DFT results

r²SCAN+D4 gives Na2In2OSe3 in C2 (on the lattice of Na2Ga2OSe3) (remark: without LO-TO splitting) an ω_max(Γ) of 572 cm⁻¹.

r2SCAN predicts that Cu4SnPbS6 in Cm (remark: without LO-TO splitting) has an ω_max(Γ) of 326 cm⁻¹.

PBEsol gives In7P3AsSb3 in R3m (remark: without LO-TO splitting) an ω_max(Γ) of 306 cm⁻¹.

PBEsol predicts that ordered Sr0.5Ca0.5O in I4_1/amd (+1.5% uniaxial strain along [110]) (remark: without LO-TO splitting) has an ω_max(Γ) of 350 cm⁻¹.

PET-OMAD-S+D3(BJ) (machine-learned potential) gives ordered CdS0.6Te0.4 in I-4m2 (-2.25% uniaxial strain along [001]) (remark: without LO-TO splitting) an ω_max(Γ) of 289 cm⁻¹.

r2SCAN gives HgMg5S3Se3 in P3m1 (remark: without LO-TO splitting) an ω_max(Γ) of 387 cm⁻¹.

PET-OMAD-S (machine-learned potential) predicts that CaZrSb in P4/nmm (remark: without LO-TO splitting) has an ω_max(Γ) of 213 cm⁻¹.

PBEsol gives Ag2ZnSiSSe3 in Cm (-2.4% biaxial strain in the (100) plane, other dimensions held) (remark: without LO-TO splitting) an ω_max(Γ) of 486 cm⁻¹.

HSE06 predicts that ZrRhNiCu in Pmmm (+3% uniaxial strain along [001]) (remark: without LO-TO splitting) has an ω_max(Γ) of 222 cm⁻¹.

r2SCAN predicts that VNi6Bi in P4/mmm (-3% biaxial strain in the (001) plane, other dimensions held) (remark: without LO-TO splitting) has an ω_max(Γ) of 316 cm⁻¹.

PET-OMAD-S (machine-learned potential) gives ScAuZnAl in F-43m (remark: without LO-TO splitting) an ω_max(Γ) of 241 cm⁻¹.

HSE06 predicts that ordered Sr0.5Ca1.5Zn in P4mm (remark: without LO-TO splitting) has an ω_max(Γ) of 161 cm⁻¹.

PBEsol predicts that ReMoB2 in Amm2 (on the lattice of ReCrB2) (remark: without LO-TO splitting) has an ω_max(Γ) of 817 cm⁻¹.

MACE-MPA-0 (machine-learned potential) predicts that La2RuSe in R-3m (remark: without LO-TO splitting) has an ω_max(Γ) of 133 cm⁻¹.

PET-OMat-S (machine-learned potential) predicts that SnGeS4 in P-42c (remark: without LO-TO splitting) has an ω_max(Γ) of 387 cm⁻¹.

PBEsol gives ordered NaLiCdSe1.5S0.5 in C2 (remark: without LO-TO splitting) an ω_max(Γ) of 371 cm⁻¹.

PBEsol gives In4B2N4AsP in Cm (remark: without LO-TO splitting) an ω_max(Γ) of 918 cm⁻¹.

r2SCAN predicts that Cu2CdGeSSe3 in Cm (at 1 GPa) (remark: without LO-TO splitting) has an ω_max(Γ) of 346 cm⁻¹.

r2SCAN predicts that VPt2Ni2 in C2/m (remark: without LO-TO splitting) has an ω_max(Γ) of 242 cm⁻¹.

EAM (force field) gives γ-TiCu in P4/nmm (remark: without LO-TO splitting) an ω_max(Γ) of 267 cm⁻¹.

MACE-MPA-0 (machine-learned potential) predicts that AlB2-type VB2 in P6/mmm (-1.5% uniaxial strain along [0001]) (remark: without LO-TO splitting) has an ω_max(Γ) of 881 cm⁻¹.

SevenNet-l3i5 (machine-learned potential) predicts that AgAlSnS4 in I-4 (remark: without LO-TO splitting) has an ω_max(Γ) of 419 cm⁻¹.

r2SCAN predicts that L10 NbIr (remark: without LO-TO splitting) has an ω_max(Γ) of 204 cm⁻¹.

PBEsol gives PdAuIn2 in Fm-3m (on the lattice of PdNiIn2) (remark: without LO-TO splitting) an ω_max(Γ) of 168 cm⁻¹.

PBEsol predicts that ordered CdSe0.6Te0.4 in R3m (-1.5% uniaxial strain along [0001]) (remark: without LO-TO splitting) has an ω_max(Γ) of 194 cm⁻¹.

LDA predicts that InS in R-3m (+4.5% shear strain between [11-20] and [0001]) (remark: without LO-TO splitting) has an ω_max(Γ) of 302 cm⁻¹. As measured, unstrained InS (Pnnm) has a highest zone-centre phonon of 317.6 cm⁻¹ (single crystal, 300 K, Raman scattering).

rVV10 gives HfSn2S6 in P-31m (remark: without LO-TO splitting) an ω_max(Γ) of 314 cm⁻¹.

HSE03 gives ZrPtPdMg in F-43m (remark: without LO-TO splitting) an ω_max(Γ) of 266 cm⁻¹.

PBEsol gives Rb2BiSbO4 in C2 (+1.5% uniaxial strain along [100]) (remark: without LO-TO splitting) an ω_max(Γ) of 584 cm⁻¹.

r2SCAN gives Sc2Te3 in R-3c (remark: without LO-TO splitting) an ω_max(Γ) of 262 cm⁻¹.

PBEsol predicts that CaScTeSe in R3m (remark: without LO-TO splitting) has an ω_max(Γ) of 230 cm⁻¹.

PET-MAD-S 1.6 (machine-learned potential) predicts that InGa3PBi3 in Amm2 (remark: without LO-TO splitting) has an ω_max(Γ) of 276 cm⁻¹.